Computed values

formula	space group	system	method	remark	result	experimental value
BaSrTi2O6	P4mm	-	WC	-	average electron effective mass 0.56 m0	-
BaPbSn2O6	Amm2	-	GGA-PBEsol	doubtful	directionally averaged hole effective mass (harmonic mean) 1.395 m0	-
ordered NaTa₀.₅Nb₀.₅O₃	R3	-	r²SCAN	doubtful	directionally averaged hole effective mass (harmonic mean) 4.372 m0	-
Mn4SiO7	P63	-	PBE+U	-	net magnetic moment μ 0.0 μB/atom	-
Sn6N	P-31c	-	GFN1-xTB (tight binding)	-	Hill shear modulus 74.32 GPa; polycrystalline Young's modulus (Hill) 197.4 GPa; elastic tensor component C11 295.4 GPa; elastic tensor component C12 149.1 GPa; elastic tensor component C13 131.8 GPa; elastic tensor component C33 303.9 GPa	-
AlGe2TaO6	P4/mmm	at 10 GPa	GGA-PBEsol	-	a-axis lattice constant 3.807 Å; c lattice constant 7.529 Å; calculated density 6.834 g/cm³; average nearest-neighbour interatomic distance 1.981 Å; shortest O–X distance (X in the first shell) 1.807 Å; longest center-to-vertex distance in the O coordination polyhedron 1.958 Å	-
cubic PbHfO₃	Pm3̄m	starting symmetry: Pmmm	rSCAN	-	calculated Eg 2.9 eV	PbHfO3 (perovskite, Pbam): band gap 3.4 eV (optical measurement)
SnZn₄S₃Se₂	R3m	-	PET-MAD-S 1.6+D3(BJ) (machine-learned potential)	-	formation energy -0.8 eV atom⁻¹	-
39R-SiC	-	-	GGA-PBEsol	-	a-axis lattice constant 3.081 Å; c lattice constant 98.24 Å; calculated density 3.216 g/cm³; average nearest-neighbour interatomic distance 1.886 Å; shortest C–X distance (X in the first shell) 1.885 Å; longest center-to-vertex distance in the C coordination polyhedron 1.895 Å	a = 3.08, c = 83.1 Å (33R); SiC (4-layer polytype, P63mc): density 3.21 g/cm³ (ceramic, sintered, mixed 4H/6H, powder with 0.6 wt% O)
brownmillerite-type Sr₂In₂O₅	-	uniaxial strain ∥ [100]: +0.8%	GGA-PBE	-	calculated Eg 1.0 eV	-
Ti₃PtSi₄	Pm	ε_biax = -1% in the (001) plane	revTPSS	-	density of states within about 0.2 eV of the Fermi energy 0.600 states/eV per atom	-
ordered Mg₀.₅Zn₀.₅Te	Cm	-	MACE-MPA-0 (machine-learned potential)	-	atomic volume 32 A^3/atom	-
K₄SrSe₂F₂	P4/mmm	uniaxial strain ∥ [001]: +1.2%	PBE+D3(BJ)	-	mean ε_trans -0.009 %	-
Sn₃As₄	I4̄3d	-	HSEsol	doubtful: the step to a band edge, which was taken from another method's bands, may not hold here	calculated Eg (direct) 0.520 eV	-
tetragonal ZrOS	P4/nmm	-	LDA	-	atomic volume 13 A^3/atom	ZrOS (P213): volume 15.40 Å³/atom (diffraction)
CuNiAl	Pmmm	-	GGA-PBEsol	-	lowest zone-centre optic mode frequency (negative when imaginary) 93.65 cm⁻¹	-